First-principles data

| Formula | Symmetry | Theory | Remark | Result | experiment |
|---|---|---|---|---|---|
| Nb2B | I4/m, No. 87 | r2SCAN meta-GGA | - | r2SCAN resistivity of a square wire of width 8 nm at 300 K, including any spin-orbit correction 32.5 μΩ cm; τ_Drude (300 K, r2SCAN, SOC-corrected where applicable) 9.5 fs; electrical resistivity due to phonon scattering at 77 K in the Ziman approximation, using r2SCAN with any correction for spin-orbit interaction 3.04 μΩ cm; unscreened plasma frequency (r2SCAN, spin-orbit corrected where applicable) 4.22 eV; (1/ρ)(dρ/dT) of the phonon-limited resistivity at 300 K in r2SCAN with any SOC correction 0.398 % per K; r2SCAN electrical resistivity anisotropy ratio (max/min, including any SOC correction) 1.39 | - |
| BaCu2Te2 | Pnma, No. 62 | r2SCAN+rVV10 | - | elastic shear modulus 25 GPa; E 66 GPa | - |
| Hf3Ag4 | I4/mmm, No. 139 | r2SCAN meta-GGA | the magnetic order is undecided | largest atom-resolved magnetic moment 0.20 μ_B; μ0M 0.00 T; abs(P(EF)) 0.00 %; energy gain of the FM state over the most stable alternative spin configuration -1 meV per magnetic atom | - |
| YPt3Ge | P4mm, No. 99 | r2SCAN+rVV10 | - | magnetic moment per atom 0.00 μ_B/atom | - |
| stannite Cu2ZnGeSe4 | I-42m | HSE06 hybrid DFT | - | theoretical minimum vertical gap between the valence and conduction bands 0.88 eV; bandgap calculated with spin–orbit coupling (SOC) 0.80 eV; mass density 5.45 g/cm^3; energy above the convex hull of competing phases 7 meV per atom | density = 5.54 g/cm³ (tetragonal stannite, calculated from X-ray cell); Cu2ZnGeSe4 (tetragonal): band gap = 1.63 eV; Cu2ZnGeSe4 (I-4): band gap = 1.38 eV (powder, diffuse reflectance) |
| CuCd2GaS4 | I-4, No. 82 | HSE06 hybrid DFT | - | theoretical bandgap 1.83 eV | - |
| Zr5Cu6 | Cmmm, No. 65 | r2SCAN, from the optical spectrum | - | free-carrier plasma energy 2.77 eV | - |
| K3MoO4 | Pmn21, No. 31 | r2SCAN meta-GGA | without LO-TO splitting | highest Γ-point phonon frequency 785 cm^-1 | - |
| pyrochlore iridate Y2Ir2O7 | - | r2SCAN meta-GGA | - | formation enthalpy -2.30 eV/atom | - |
| Ho3ScO6 | R-3, No. 148 | HSE06 hybrid DFT | - | mass density 7.63 g/cm^3; energy above the convex hull of competing phases -7 meV per atom | - |
| SrCu2O2 | I41/amd, No. 141 | a photodiode's simulation (drift-diffusion, with HSE06's gap and AMSET on r2SCAN+U's bands) | - | product of 3 dB bandwidth and QE 0.00 GHz; photodiode quantum efficiency (QE) at 670 nm 0.00 % | - |
| TlPb3Se4 | Cmmm, No. 65 | G0W0 from r2SCAN | - | band narrowing at EF from r2SCAN to G0W0 -4 %; occupied quasiparticle bandwidth from one-shot GW on r2SCAN 5.99 eV; Fermi-level renormalisation factor Z from single-shot GW on r²SCAN 0.704 | - |